Simulation summary

In the lab, AlN (P63mc) shows a longitudinal speed of sound of 10.4 km/s and a transverse speed of sound of 6280 m/s, or 6.28 km/s (ceramic). In the lab, AlN (hexagonal, P63mc) shows a Poisson's ratio of 0.25 (ceramic). In the lab, AlN (wurtzite, P63mc) shows a Debye temperature of 1150 K. aluminum nitride (space group F$\bar{4}$3m, no. 216) was studied in PBE, where its Poisson's ratio (Hill average) equals 0.242, its longitudinal speed of sound in a polycrystal equals 10.55 km/s, its transverse speed of sound in a polycrystal equals 6.153 km/s and its elastic Debye temperature equals 923.4 K.

Within SevenNet-0 (machine-learned potential), Sc$_2$ZnN$_2$F$_2$ (space group F$\bar{4}$3m, no. 216) is found to have a Poisson's ratio (Hill average) of 0.387, a longitudinal speed of sound in a polycrystal of 6.117 km/s, a transverse speed of sound in a polycrystal of 2.623 km/s and an elastic Debye temperature of 367.7 K.

Within PET-OMat-S (machine-learned potential), NbW7C8 (space group Fm-3m) is found to have a Poisson's ratio (Hill average) of 0.293, a longitudinal speed of sound in a polycrystal of 6.550 km/s, a transverse speed of sound in a polycrystal of 3.542 km/s and an elastic Debye temperature of 535.8 K.

Within PET-OMAD-S+D3(BJ) (machine-learned potential), CsRbPdBr6 (space group F-43m) is found to have a Poisson's ratio (Hill average) of 0.278, a longitudinal speed of sound in a polycrystal of 2.541 km/s, a transverse speed of sound in a polycrystal of 1.409 km/s and an elastic Debye temperature of 152.3 K.

Within PBEsol, ThY$_3$ (space group Pm$\bar{3}$m, no. 221) (remark: doubtful) is found to have a Poisson's ratio (Hill average) of 0.260, a transverse speed of sound in a polycrystal of 1.951 km/s and an elastic Debye temperature of 206.5 K.

In experiments on Sn (Fd-3m), the Debye temperature is 210 K (gray). In experiments on Sn (I41/amd), the Poisson's ratio is 0.36, the longitudinal speed of sound is 3380 m/s, or 3.38 km/s (293 K) and the transverse speed of sound is 1670 m/s (298 K, rolled). Within r2SCAN, α-tin is found to have a Poisson's ratio (Hill average) of 0.256, a longitudinal speed of sound in a polycrystal of 3.701 km/s, a transverse speed of sound in a polycrystal of 2.120 km/s and an elastic Debye temperature of 213.6 K.

When NaBr (Fm-3m) is measured, the Poisson's ratio is 0.267 (rock salt, 300 K, Hill average of single-crystal constants, ultrasonic pulse), the longitudinal speed of sound is 3.357 km/s (rock salt, 298 K, Hill average of single-crystal elastic constants, ultrasonic pulse), the transverse speed of sound is 1.928 km/s (rock salt, 298 K, Hill average of single-crystal elastic constants, ultrasonic pulse) and the Debye temperature is 225 K (measured at about half the Debye temperature). B1 sodium bromide was studied in vdW-DF-cx, where its Poisson's ratio (Hill average) equals 0.254, its longitudinal speed of sound in a polycrystal equals 3.407 km/s, its transverse speed of sound in a polycrystal equals 1.957 km/s and its elastic Debye temperature equals 215.7 K.

BaMg2Tl (space group Fm-3m) was studied in PBEsol, where its Poisson's ratio (Hill average) equals 0.294, its longitudinal speed of sound in a polycrystal equals 2.751 km/s, its transverse speed of sound in a polycrystal equals 1.485 km/s and its elastic Debye temperature equals 163.0 K.

Experimentally, ZrC (Fm-3m) has a Poisson's ratio of 0.196 (cubic, 293 K, polycrystal average from single-crystal data), a longitudinal speed of sound of 8.24 km/s (298 K) and a Debye temperature of 617 K (NaCl type, 298 K, diffraction, X-ray Debye-Waller factors). rock-salt ZrC (space group Fm-3m) was studied in PBEsol, where its Poisson's ratio (Hill average) equals 0.210, its longitudinal speed of sound in a polycrystal equals 8.301 km/s, its transverse speed of sound in a polycrystal equals 5.028 km/s and its elastic Debye temperature equals 708.6 K.

ordered NaTa$_{0.5}$Nb$_{0.5}$O$_3$ (space group Fm$\bar{3}$m, no. 225) was studied in MACE-MPA-0 (machine-learned potential), where its Poisson's ratio (Hill average) equals 0.270, its longitudinal speed of sound in a polycrystal equals 7.629 km/s, its transverse speed of sound in a polycrystal equals 4.286 km/s and its elastic Debye temperature equals 607.7 K.

Mn$_2$PtNi (space group I4/mmm, no. 139) was studied in PBE (remark: not the ground state), where its Poisson's ratio (Hill average) equals 0.341, its longitudinal speed of sound in a polycrystal equals 4.533 km/s, its transverse speed of sound in a polycrystal equals 2.229 km/s and its elastic Debye temperature equals 309.9 K.

In experiments on HfN (Fm-3m), the Poisson's ratio is 0.25 (cubic) and the Debye temperature is 421 K (B1, calorimetric, computed per mole of metal atoms only, low-temperature specific heat). rock salt hafnium nitride (space group Fm$\bar{3}$m, no. 225) was studied in PBE, where its Poisson's ratio (Hill average) equals 0.258, its longitudinal speed of sound in a polycrystal equals 5.896 km/s, its transverse speed of sound in a polycrystal equals 3.365 km/s and its elastic Debye temperature equals 493.1 K.

As measured, Au (Fm-3m) has a Poisson's ratio of 0.42, a longitudinal speed of sound of 3.24 km/s (polycrystal, 295 K), a transverse speed of sound of 1.2 km/s (approximate) and a Debye temperature of 178 K (fcc, 298 K, calorimetric). Au (space group Fm-3m) was studied in PBE, where its Poisson's ratio (Hill average) equals 0.435, its longitudinal speed of sound in a polycrystal equals 3.005 km/s, its transverse speed of sound in a polycrystal equals 1.016 km/s and its elastic Debye temperature equals 131.3 K.

Within PBE, InSr$_3$ (space group Fm$\bar{3}$m, no. 225) is found to have a Poisson's ratio (Hill average) of 0.303.

In experiments on Mo (Im-3m), the Poisson's ratio is 0.293 (bcc), the longitudinal speed of sound is 6250 m/s (298 K), the transverse speed of sound is 3350 m/s (298 K) and the Debye temperature is 450 K (compiled low-temperature limit). Within r2SCAN, molybdenum (space group Im$\bar{3}$m, no. 229) is found to have a Poisson's ratio (Hill average) of 0.303, a longitudinal speed of sound in a polycrystal of 6.543 km/s, a transverse speed of sound in a polycrystal of 3.477 km/s and an elastic Debye temperature of 462.6 K.

RuCo$_3$Si$_8$ (space group Pm$\bar{3}$m, no. 221) was studied in GFN1-xTB (tight binding), where its Poisson's ratio (Hill average) equals 0.436, its longitudinal speed of sound in a polycrystal equals 6.189 km/s, its transverse speed of sound in a polycrystal equals 2.091 km/s and its elastic Debye temperature equals 290.9 K.

As measured, HfC (Fm-3m) has a Poisson's ratio of 0.18 (cubic) and a Debye temperature of 461 K (NaCl type, 298 K, diffraction, X-ray Debye-Waller factors). rock salt hafnium carbide (space group Fm$\bar{3}$m, no. 225) was studied in PBE, where its Poisson's ratio (Hill average) equals 0.193, its longitudinal speed of sound in a polycrystal equals 6.223 km/s, its transverse speed of sound in a polycrystal equals 3.837 km/s and its elastic Debye temperature equals 541.8 K.

Ni$_2$CoFe (space group Pmm2, no. 25) was studied in PBE, where its Poisson's ratio (Hill average) equals 0.317, its longitudinal speed of sound in a polycrystal equals 5.874 km/s, its transverse speed of sound in a polycrystal equals 3.039 km/s and its elastic Debye temperature equals 454.0 K.

Within PET-OMat-S (machine-learned potential), PdAl2O4 (space group Fd-3m) is found to have a Poisson's ratio (Hill average) of 0.374.

Within PBEsol, L12 Cu$_3$Fe (remark: not the ground state) is found to have a Poisson's ratio (Hill average) of 0.396.

In experiments on Ag (Fm-3m), the Poisson's ratio is 0.379 (298 K), the longitudinal speed of sound is 3640 m/s (fcc, 293 K), the transverse speed of sound is 1690 m/s, or 1.69 km/s (fcc) and the Debye temperature is 215 K (fcc). Ag (space group Fm-3m) was studied in PBE, where its Poisson's ratio (Hill average) equals 0.363, its longitudinal speed of sound in a polycrystal equals 3.561 km/s, its transverse speed of sound in a polycrystal equals 1.654 km/s and its elastic Debye temperature equals 212.2 K.

zinc-blende SnC (space group F-43m) was studied in optB88-vdW, where its Poisson's ratio (Hill average) equals 0.189, its longitudinal speed of sound in a polycrystal equals 6.019 km/s, its transverse speed of sound in a polycrystal equals 3.727 km/s and its elastic Debye temperature equals 478.9 K.

Within MACE-MPA-0 (machine-learned potential), Sr2ZnTeO6 (space group Fm-3m) is found to have a Poisson's ratio (Hill average) of 0.283, a longitudinal speed of sound in a polycrystal of 5.863 km/s, a transverse speed of sound in a polycrystal of 3.227 km/s and an elastic Debye temperature of 453.6 K.

In experiments on ZrN (Fm-3m), the Poisson's ratio is 0.25 and the Debye temperature is 515 K (calorimetric). Within LDA, rock-salt ZrN (space group Fm-3m) is found to have a Poisson's ratio (Hill average) of 0.253, a longitudinal speed of sound in a polycrystal of 8.217 km/s, a transverse speed of sound in a polycrystal of 4.724 km/s and an elastic Debye temperature of 688.8 K.